Simulation summary

With PBE0, we obtain for caesium hexafluoroplatinate(IV) (space group P$\bar{3}$m1, No. 164) a theoretical largest eigenvalue gap in the neighborhood of the Fermi level of 5.628 eV and a theoretical energy separation between the highest filled and lowest empty states of 5.628 eV.
With r2SCAN+rVV10, we obtain for CuZrI$_{6}$ (space group C2, No. 5) a theoretical largest eigenvalue gap in the neighborhood of the Fermi level of 1.449 eV and a theoretical energy separation between the highest filled and lowest empty states of 0.284 eV.
Calculations on ordered Mg$_{0.25}$Zn$_{0.75}$S (space group P$\bar{4}$3m, No. 215) with HSE06 yield a theoretical largest eigenvalue gap in the neighborhood of the Fermi level of 3.583 eV and a theoretical energy separation between the highest filled and lowest empty states of 3.583 eV. Measurements on Mg0.25Zn0.75S (alloy, P63mc) find a band gap of 3.95 eV (film, 300 K, optical transmission).
With HSE06, we obtain for ErAgW$_{2}$O$_{8}$ (space group C2/m, No. 12) (remark: doubtful) a theoretical largest eigenvalue gap in the neighborhood of the Fermi level of 4.415 eV.
Calculations on a neutral O vacancy (4-fold site) in Cu$_{2}$MoO$_{5}$ (space group C2/m, No. 12) (supercell size: 32 atoms) with HSEsol (remark: doubtful) yield a theoretical largest eigenvalue gap in the neighborhood of the Fermi level of 0.732 eV.
Calculations on CoB$_{2}$SnO$_{6}$ (space group R$\bar{3}$, No. 148) with r2SCAN0 yield a theoretical largest eigenvalue gap in the neighborhood of the Fermi level of 5.931 eV, a theoretical energy separation between the highest filled and lowest empty states of 5.931 eV and a largest on-site spin moment of 2.761 Bohr magnetons.
Calculations on a Zr-on-Y substitution (site 1 of 4) in Y$_{4}$Al$_{4}$O$_{11}$ (space group Pm, No. 6) (substituted fraction x = 1/8) with HISS yield a theoretical largest eigenvalue gap in the neighborhood of the Fermi level of 3.447 eV, a theoretical energy separation between the highest filled and lowest empty states of 2.530 eV, a net μ$_{spin}$ per cell of 1 Bohr magnetons and a largest on-site spin moment of 0.559 Bohr magnetons.
With HSE06, we obtain for a B-on-Ga substitution in chalcopyrite silver gallium disulfide (doped with 25% boron) a theoretical largest eigenvalue gap in the neighborhood of the Fermi level of 2.527 eV and a theoretical energy separation between the highest filled and lowest empty states of 2.527 eV. In experiments on undoped AgGaS2 (chalcopyrite, I-42d), the band gap is 2.76 eV.
With DD-r2SCANH, we obtain for Ag substituting for Zr (8-fold site) in Zr3GeO8 (space group I-42m) (1 in 6) a theoretical largest eigenvalue gap in the neighborhood of the Fermi level of 4.440 eV, a net μ$_{spin}$ per cell of 1 Bohr magnetons and a largest on-site spin moment of 0.281 Bohr magnetons.
Calculations on Ba3SrO4 (space group Cmmm) with LMBJ yield a theoretical largest eigenvalue gap in the neighborhood of the Fermi level of 3.634 eV and a theoretical energy separation between the highest filled and lowest empty states of 3.634 eV.
Calculations on Ga3Al2PAs4 (space group P1) with r2SCAN+rVV10 yield a theoretical largest eigenvalue gap in the neighborhood of the Fermi level of 1.691 eV and a theoretical energy separation between the highest filled and lowest empty states of 1.691 eV.
Calculations on neutral Ti on the W site in WTiO$_{4}$ (space group P2$_{1}$, No. 4) (supercell size: 24 atoms) with HSE06 yield a theoretical largest eigenvalue gap in the neighborhood of the Fermi level of 2.704 eV and a theoretical energy separation between the highest filled and lowest empty states of 0.000 eV.